Simulation summary

At the DFT (PBE) level, HoCoB4 (Pbam) shows a lattice parameter a of 5.878 Å, a unit-cell parameter b of 11.39 Å and a c-axis lattice parameter of 3.367 Å. As measured, Er4FeGa12 (Im-3m) has a = 8.472 Å (298 K, diffraction). According to DFT (PBE), Er4FeGa12 (Im-3m) has a lattice parameter a of 8.553 Å.